Volume, by material and method

TmCrO4 (I41/amd). Calculations give 12.64 Å³/atom with HSE06, 12.64 Å³/atom with r²SCAN and 13 Å³/atom with GGA-PBE. Measurements give 12.74 Å³/atom (diffraction).

Tb6Br7 (C2/m). Calculations give 29.5 Å³/atom with r2SCAN+rVV10. Measurements give 29.15 Å³/atom (diffraction).

CuCoP2O7 (P1). Calculations give 10.96 Å³/atom with r2SCAN+U. Experiment gives 10.79 Å³/atom (293 K, diffraction).

C9H7BrCuN3O2 (P-1). Calculations give 10.16 Å³/atom with r2SCAN+rVV10. Experiment gives 11.33 Å³/atom (298 K, diffraction).

C10H12N2NiO6S2 (P-1). Calculations give 9.37 Å³/atom with r2SCAN+rVV10. In the lab it is 10.11 Å³/atom (296 K, diffraction).

La3BCCl3 (P21/m). Calculations give 22.02 Å³/atom with r²SCAN. Experiment gives 22.15 Å³/atom (diffraction).

KLi2BO3 (Pnma). Calculations give 11.43 Å³/atom with r2SCAN+rVV10 and 11.62 Å³/atom with r²SCAN. In the lab it is 11.82 Å³/atom (diffraction).

C6H2N14O4 (P21/c). Calculations give 11.17 Å³/atom with r2SCAN+rVV10. In the lab it is 11.48 Å³/atom (173 K, diffraction).